First-principles data

In$_2$Te$_5$, 2D sheet / WC / theoretical band gap E$_g$: 1.05 eV
trigonal CoCl$_2$ (P$\bar{3}$m1, #164), 2D sheet, 2 layers thick / revPBE / theoretical band gap E$_g$: 0.46 eV; vs experiment: CoCl2 (R-3m): band gap 3.9 eV (film, 1 layer, scanning tunnelling spectroscopy at low temperature)
hexagonal InGaSSe (P6$_3$mc, #186) / HSE06@PBE / theoretical band gap E$_g$: 1.28 eV
tetragonal Li$_3$SbO$_4$ (I4/mmm, #139), (100) facet, thickness t = 8.3 Å / GGA-PBEsol / theoretical band gap E$_g$: 2.08 eV
hexagonal diamond (C), (10$\bar{1}$0) facet, 13.1 Å layer with hydrogen surface passivation / r2SCAN meta-GGA / theoretical band gap E$_g$: 2.44 eV; vs experiment: bulk C (diamond, Fd-3m): band gap 5.3 eV (298 K)
cubic Pd (Fm$\bar{3}$m, #225), (001) facet, thickness t = 3.9 Å / PW91 / theoretical band gap E$_g$: 0.00 eV; vs experiment: bulk Pd (Fm-3m): band gap 0 eV (a metal, no gap)
Hf3Se5Te (R3) / DFT-LDA (remark: doubtful: the gap is so narrow that the bands may be crossed or inverted) / theoretical band gap E$_g$: 0.03 eV
ordered In0.25Ga0.25Al0.5N (I-4), (100)-oriented surface, 6.8 Å slab / PBE0@PBE / theoretical band gap E$_g$: 1.95 eV
trigonal InGa$_2$PSb$_2$ (P3m1, #156), (11$\bar{2}$0) facet, thickness t = 6.5 Å / PBE+D3(BJ) / theoretical band gap E$_g$: 0.48 eV
Cd2SSe (P3m1), (11-20) surface, 6.4 Å film / GGA-PBE / theoretical band gap E$_g$: 1.83 eV
trigonal Rb$_4$IrAuC$_4$ (P$\bar{3}$m1, #164), (11$\bar{2}$0) facet, thickness t = 11.0 Å / GGA-PBE / theoretical band gap E$_g$: 0.51 eV
MoCo2B4 (Immm), (001) surface, 18.6 Å film / r2SCAN meta-GGA / theoretical band gap E$_g$: 0.00 eV
PdSi (P4/nmm), (001) surface, 10.1 Å film / PW91 / theoretical band gap E$_g$: 0.00 eV; vs experiment: bulk PdSi (B31, Pnma): band gap 0 eV (a metal, no gap)
hexagonal InTe (P6$_3$/mmc, #194), 2D sheet, 1 monolayer / HSE06@PBE / theoretical band gap E$_g$: 2.18 eV; vs experiment: InTe (P63/mmc): band gap 1.8 eV (film, 2 layers, scanning tunnelling spectroscopy)
LiInAsCl (R3m), (11-20) surface, 4.2 Å film / SCAN / theoretical band gap E$_g$: 2.39 eV
Ruddlesden-Popper Ba$_2$ZrO$_4$ (I4/mmm, #139) / HSE06@PBE / theoretical band gap E$_g$: 4.99 eV
cubic Zn$_4$S$_3$O (P$\bar{4}$3m, #215) / HSE06 hybrid DFT / theoretical band gap E$_g$: 2.25 eV
TiW (Cmmm), (100) surface, 11.0 Å film / GGA-PBE / theoretical band gap E$_g$: 0.00 eV
orthorhombic InI (Cmcm, #63) / HSE06@PBE / theoretical band gap E$_g$: 1.67 eV
rhombohedral ordered Bi$_2$Te$_{1.5}$Se$_{1.5}$ (R$\bar{3}$m, #166) / HSE06 hybrid DFT / theoretical band gap E$_g$: 0.57 eV
cubic Cu$_2$O (Pn$\bar{3}$m, #224) / GGA-PBE / theoretical band gap E$_g$: 0.49 eV; vs experiment: band gap 2.1 eV (direct)
β-HgS (F$\bar{4}$3m, #216), (110) facet, thickness t = 8.4 Å / WC / theoretical band gap E$_g$: 1.00 eV; vs experiment: HgS (F-43m): optical gap 0.54 eV (film, absorption edge from transmission and reflection)
La3In, (111) film, about 9 Å thick / HSE06 hybrid DFT / theoretical band gap E$_g$: 0.00 eV
trigonal ordered Mg$_{0.5}$Zn$_{0.5}$O (P3m1, #156), (11$\bar{2}$0) facet, thickness t = 4.9 Å / GGA-PBE / theoretical band gap E$_g$: 2.18 eV; vs experiment: Mg0.5Zn0.5O (alloy, P63mc): band gap 4.5 eV (film)